compound, symmetry, system, functional, computed bandgap energy [eV], experiment
orthorhombic NH4I, Imm2, cell parameters taken from NH4At, GGA-PBEsol, 3.77, -
KAuI2, P63/mmc, -, HISS+SOC, 4.19, -
rhombohedral CsLi2SbBr6, R-3, -, HSE, 3.70, -
cubic Ba2AlTaO6, Fm-3m, P = 5 GPa, vdW-DF-cx, 3.61, -
tetragonal AlInN2, P-4m2, -, GGA-PBEsol, 1.11, "Al0.5In0.5N (alloy, wurtzite, P63mc): optical gap 2.56 eV (film, sputtered on sapphire, degenerate n-type 10^20-10^21 cm-3, Burstein-Moss shifted)"
cubic Y2PtCu, Fm-3m, cell parameters taken from Y2PtAg, mBEEF, 0.00, -
orthorhombic KAuS, Cmcm, -, WC, 1.91, -
rhombohedral Sc2PbS4, R-3m, -, GGA-PBEsol, 0.00, -
trigonal Cd3Hg2Zn3S8, P3m1, -, HSE, 1.60, -
RbFeSe2, C2/c, -, r2SCAN0, 3.14, -
rhombohedral CsO3Br, R3m, -, HSEsol, 5.79, -
trigonal Pb2Sn2CdTe5, P3m1, -, GGA-PBEsol, 0.59, -
tetragonal Ba3NiO4, I4/mmm, cell parameters taken from Ba3PtO4, GW (G0W0 from r2SCAN), 2.65, -
trigonal Rb2PdF6, P-3m1, cell parameters taken from K2PdF6, HLE16, 2.11, -
TiTe3, P21/m, -, TM, 0.00, -
monoclinic YCl, C2/m, -, HSE12s, 0.00, -
tetragonal MgZn3Zr4Rh4, I4mm, -, HSE12s, 0.00, -
AgCuSn4, P4/mmm, -, HSE, 0.00, -
hexagonal ScMg3, P6_3/mmc, -, HSE, 0.00, -
rhombohedral W4Rh, R-3m, -, vdW-DF-C09, 0.00, -
monoclinic Pb2SiGe3, Cm, -, r²SCAN, 0.00, -
tetragonal Mg3BN3, P4/mmm, uniaxial strain ∥ [001]: +2.4%, mBJ, 1.37, -
tetragonal Ba2Li, I4/mcm, cell parameters taken from Ba2Zn, r²SCAN, 0.00, -
tetragonal BeO, I4/m, +4.5% (001) biaxial strain, PBEsol+D3(BJ), 5.84, "unstrained BeO (wurtzite, P63mc): band gap 10.6 eV"
Sr3STe2, P-3m1, on the lattice of Ba3STe2, WC, 1.83, -
tetragonal Cu2GaBS4, I-4, uniaxial strain ∥ [100]: +1.5%, r²SCAN, 2.16, -
Fr2WOCl5, I4mm, -, HSE12, 0.00, -
orthorhombic AuCu2Ag, Pmmm, -, HSE, 0.00, -
rhombohedral Ba2AuO2I, R-3m, -, GW (G0W0 from r2SCAN), 3.44, -
cubic Rh7Ga, Fm-3m, -, HSE, 0.00, -
orthorhombic BeCd3Se2Te2, Cmm2, -, mTASK, 2.39, -
tetragonal Zn2SSe, I-42d, -1% (110) biaxial strain, r²SCAN, 2.27, -